Simulation summary

A15 V3Pd (Pm-3n) / DFT (r2SCAN) / a: 4.786 angstrom / D_calc: 7.854 g/cm³ / nearest-neighbor distance averaged over all atoms: 2.464 angstrom / average nearest-neighbor distance around Pd (CN = 12): 2.675 angstrom [experimental value: a = 4.828 Å (diffraction)]